First-principles data

Sc4Ru3Rh in I4/mmm | r²SCAN | Sc-site Vzz 0.15 ×10²¹ V/m² | EFG asymmetry parameter η at the Sc site 0.89 | Sc NQCC (absolute value) 0.780 MHz | position of the highest-frequency peak in the scandium NQR spectrum 0.153 MHz
Fe5 Mn1 Ni6 in Cmmm, orthorhombic | r²SCAN | free-carrier plasma frequency 6.21 eV | r.m.s. Fermi speed 5.06 ×10⁵ m/s | resistivity–mean free path product (ρλ) 8.45 ×10⁻¹⁶ Ω m² | minimum unscreened plasma frequency 6.15 eV | maximum Drude plasma frequency 6.30 eV | product of bulk resistivity and mean free path (ρ0λ) along the optimal axis 8.11 ×10⁻¹⁶ Ω m²
Ga1 Pt1 Sb1 in F-43m, cubic | r²SCAN | 5d-projected local density of states at the Fermi level per eV per platinum atom 0.23 | 4s-projected local density of states at the Fermi level per eV per gallium atom 0.16 | 4p-projected local density of states at the Fermi level per eV per gallium atom 0.16 | 5s-projected local density of states at the Fermi level per eV per antimony atom 0.079 | 5p-projected local density of states at the Fermi level per eV per antimony atom 0.26
Ce2 I6 Pu1 in C2/m, monoclinic | r2SCAN+rVV10 | ΔHf -1.48 eV/atom
C2 La2 O1 in C2/c, monoclinic | r²SCAN | 11 component of the elastic stiffness tensor in Voigt notation 140 GPa | 12 component of the elastic stiffness tensor in Voigt notation 64.8 GPa | 13 component of the elastic stiffness tensor in Voigt notation 71.4 GPa | 22 component of the elastic stiffness tensor in Voigt notation 67.3 GPa | 23 component of the elastic stiffness tensor in Voigt notation 67.2 GPa | 33 component of the elastic stiffness tensor in Voigt notation 168 GPa
SrMgAg2Sn2 in P-3m1 | r²SCAN | ε2^inter(0.5 eV) 45 | ε2^inter(0.75 eV) 26 | ε2^inter(1 eV) 17 | ε2^inter(1.25 eV) 13 | ε2^inter(1.5 eV) 11 | ε2^inter(2 eV) 9.7
Ir8 Mg3 Sc1 in P3m1, trigonal | r²SCAN | ΔHf -0.47 eV/atom
C18H14N4O2S in P-1 | r2SCAN+rVV10 | volume per atom 9.9 Å^3/atom
Mg1 Si3 Sr2 Zn4 in P-4m2, tetragonal | r²SCAN | bulk modulus B 65 GPa
C9H11Cl3N2O5 in P-1, triclinic | r2SCAN+rVV10 | average QTAIM atomic volume of C 8.9 Å³ | average QTAIM atomic volume of H 4.3 Å³ | average QTAIM atomic volume of O 17.1 Å³ | average QTAIM atomic volume of N 9.9 Å³ | average QTAIM atomic volume of Cl 27.4 Å³
Ag5 La2 Mg5 in Pmmm, orthorhombic | r²SCAN | La 5d PDOS per atom integrated over occupied states 2.7 | mean energy of the filled lanthanum 5d states measured from the Fermi level -1.51 eV | La 4f PDOS per atom integrated over occupied states 0.1 | mean energy of the filled lanthanum 4f states measured from the Fermi level -1.58 eV | Ag 4d PDOS per atom integrated over occupied states 9.8 | mean energy of the filled silver 4d states measured from the Fermi level -5.14 eV
Ba1 Hf1 Te3 in Pnma, orthorhombic | r2SCAN+rVV10 | CBM effective mass 0.55 m₀
Al1 Fe1 La3 S7 in P6_3, hexagonal | r²SCAN | electron DOS mass mde 8.4 m₀ | NC (300 K) 6.1e+20 cm⁻³ | energy offset of the next same-spin conduction band 0.16 eV | effective hole mass 4.6 m₀ | density of states effective mass of holes 5.5 m₀ | effective density of states for holes at room temperature 3.2e+20 cm⁻³
Cu1 I6 Np1 in C2/m, monoclinic | r2SCAN+U+rVV10 | ΔHf -0.72 eV/atom
As1 O2 in P-1, triclinic | r2SCAN+rVV10 | average QTAIM atomic volume of As 11.6 Å³ | average QTAIM atomic volume of O 13.9 Å³
Pt3AgB in Imm2 | r²SCAN | calculated band gap in the presence of spin-orbit coupling 0.00 eV
Cs4 Li1 Np3 O12 in I4/mmm, tetragonal | r2SCAN+U | average QTAIM atomic volume of Cs 29.1 Å³ | average QTAIM atomic volume of Li 4.8 Å³ | average QTAIM atomic volume of Np 13.9 Å³ | average QTAIM atomic volume of O 15.0 Å³
LaIn3 in P63/mmc | r²SCAN | 5d-projected local density of states at the Fermi level per eV per lanthanum atom 0.39 | 4f-projected local density of states at the Fermi level per eV per lanthanum atom 0.11 | 5s-projected local density of states at the Fermi level per eV per indium atom 0.071 | 5p-projected local density of states at the Fermi level per eV per indium atom 0.22
Al1 Ca1 H5 in P2_1/c, monoclinic | r²SCAN | mean net atomic charge of Ca from Bader analysis 1.53 e | mean net atomic charge of Al from Bader analysis 2.36 e | mean net atomic charge of H from Bader analysis -0.78 e
Eu1 O4 P1 in P2_1/c, monoclinic | r²SCAN | shear modulus of elasticity 59.5 GPa | modulus of elasticity 153 GPa | transverse contraction ratio 0.28 | density ρ 5.75 g/cm³ | bulk modulus −V(∂P/∂V) 115 GPa | universal anisotropy 0.43 [measured: shear modulus 63 GPa (monazite), Young's modulus 162 GPa (monazite), bulk modulus 127 GPa (polycrystal)]
Ag1 Co1 Cu2 F8 in P1, triclinic | r2SCAN+U+rVV10 | 45 component of the elastic stiffness tensor in Voigt notation -6.3 GPa | 46 component of the elastic stiffness tensor in Voigt notation 7.7 GPa | 56 component of the elastic stiffness tensor in Voigt notation 1.1 GPa
Hf1 Ni3 in P6_3/mmc, hexagonal | r²SCAN | calculated band gap in the presence of spin-orbit coupling 0.00 eV
Ta2 Tc3 Zr1 in P4/mmm, tetragonal | r²SCAN | mean net atomic charge of Zr from Bader analysis 1.36 e | mean net atomic charge of Ta from Bader analysis 1.04 e | mean net atomic charge of Tc from Bader analysis -1.15 e
YNi2Al in P63/mmc | r²SCAN | free-carrier plasma frequency 5.07 eV | r.m.s. Fermi speed 5.47 ×10⁵ m/s | resistivity–mean free path product (ρλ) 11.1 ×10⁻¹⁶ Ω m² | minimum unscreened plasma frequency 4.26 eV | maximum Drude plasma frequency 5.44 eV | product of bulk resistivity and mean free path (ρ0λ) along the optimal axis 10.0 ×10⁻¹⁶ Ω m²
Cu1 F6 Na2 Ni1 in P2_1/c, monoclinic | r2SCAN+U | volume per atom 11.4 Å^3/atom
C6H9ClN4O5 in P-1 | r²SCAN | Eg (r2SCAN, no SOC) 3.62 eV
La2Ni2Zn in Immm | r²SCAN | 44 component of the elastic stiffness tensor in Voigt notation 13.0 GPa | 55 component of the elastic stiffness tensor in Voigt notation 12.0 GPa | 66 component of the elastic stiffness tensor in Voigt notation 28.6 GPa
KLiSO4 in P63 | r²SCAN | electron DOS mass mde 0.61 m₀ | NC (300 K) 1.2e+19 cm⁻³ | ΔE to next CB 1.40 eV | effective hole mass 5.8 m₀ | density of states effective mass of holes 9.5 m₀ | effective density of states for holes at room temperature 7.3e+20 cm⁻³
La2 Pt3 Zn6 in P-62m, hexagonal | r²SCAN | 5d-projected local density of states at the Fermi level per eV per lanthanum atom 0.67 | 4f-projected local density of states at the Fermi level per eV per lanthanum atom 0.11 | 5d-projected local density of states at the Fermi level per eV per platinum atom 0.16 | 3d-projected local density of states at the Fermi level per eV per zinc atom 0.007
N1 Sn3 Ti5 in P6_3/mcm, hexagonal | r²SCAN | unscreened free-carrier plasma energy ħω_p 2.27 eV | lowest unscreened intraband plasma energy over electric-field directions 1.91 eV | ħω of the lowest plasmon 15.71 eV | solar absorptance at zero transmittance 48 % | visible light transmittance of a 10 nm film 26 % | energy width ΔE of the hyperbolic window 0.00 eV
Li2 Pb2 Pd1 in Fddd, orthorhombic | r²SCAN | calculated band gap in the presence of spin-orbit coupling 0.00 eV
Mg1 P2 Zn2 in P-3m1, trigonal | HSE06 | calculated minimum direct band gap 2.16 eV | calculated band gap in the presence of spin-orbit coupling 1.23 eV